Calculated properties

[r²SCAN] NaPH2 in Fddd: rigidity modulus = 1.9 GPa, Young modulus = 5 GPa
[r²SCAN] BaReF6 in R-3m: rigidity modulus = 25 GPa, Young modulus = 65 GPa
[r²SCAN+rVV10] Pb(SCN)2 in C2/c: rigidity modulus = 16 GPa, Young modulus = 42 GPa
[r²SCAN] tetragonal LaPtSi3 in I4mm, tetragonal: rigidity modulus = 64 GPa, Young modulus = 164 GPa
[r²SCAN] LiTi3C2 in P63/mmc: rigidity modulus = 44 GPa, Young modulus = 112 GPa
[r²SCAN] tetragonal CoSn2 in I4/mcm, tetragonal: rigidity modulus = 63 GPa, Young modulus = 159 GPa
[r²SCAN] YbAl2Si2 in P-3m1: rigidity modulus = 47 GPa, Young modulus = 116 GPa
[r²SCAN+rVV10] orthorhombic CuGe2O5(OH) in Pmn21, orthorhombic: rigidity modulus = 130 GPa, Young modulus = 323 GPa
[r²SCAN+rVV10] tetragonal Li6Si2O7 in P-421m, tetragonal: rigidity modulus = 50 GPa, Young modulus = 121 GPa
[r²SCAN+rVV10] rhombohedral KEuCl3 in R-3, rhombohedral: rigidity modulus = 6 GPa, Young modulus = 16 GPa
[r²SCAN+rVV10] monoclinic RbAu2SbP2 in C2/c, monoclinic: rigidity modulus = 14.3 GPa, Young modulus = 38.3 GPa
[r²SCAN+rVV10] tetragonal KBe4As3 in P4/mmm, tetragonal: rigidity modulus = 35 GPa, Young modulus = 86 GPa
[r²SCAN] CaZnPb in P63mc: rigidity modulus = 34.9 GPa, Young modulus = 84 GPa
[PBE] C15 HfMo2: rigidity modulus = 67 GPa, Young modulus = 181 GPa
[PBE] orthorhombic Ta4Fe5Si3 in Amm2, orthorhombic, spin polarization neglected: rigidity modulus = 110 GPa, Young modulus = 287 GPa
[r²SCAN] Li2ZrSb2 in P-3m1: rigidity modulus = 29 GPa, Young modulus = 73 GPa
[r²SCAN+rVV10] orthorhombic EuI2 in Pnma, orthorhombic: rigidity modulus = 10 GPa, Young modulus = 27 GPa
[r²SCAN] tetragonal ZrCoGe in P4/nmm, tetragonal, spin polarization neglected: rigidity modulus = 92 GPa, Young modulus = 232 GPa
[r²SCAN] monoclinic Be2Al2O5 in C2/c, monoclinic: rigidity modulus = 145 GPa, Young modulus = 355 GPa
[r²SCAN] rhombohedral CaUO4: rigidity modulus = 67 GPa, Young modulus = 175 GPa
[PBE] hexagonal CeIrIn in P-62m, hexagonal: rigidity modulus = 33.2 GPa, Young modulus = 91 GPa
[r²SCAN+rVV10] R-Nb2O5: rigidity modulus = 55 GPa, Young modulus = 149 GPa; vs lab value: Nb2O5 (P2/m): shear modulus = 58.5 GPa (polycrystal, 295 K, sonic resonance); Nb2O5 (phase not stated): Young's modulus = 150 GPa (ceramic, 293 K, hot pressed, approximate)
[PBE] TmAu3 in P63/mmc: rigidity modulus = 24.2 GPa, Young modulus = 68 GPa
[r²SCAN] orthorhombic LiGaSe2 in Pna21, orthorhombic: rigidity modulus = 19.4 GPa, Young modulus = 50 GPa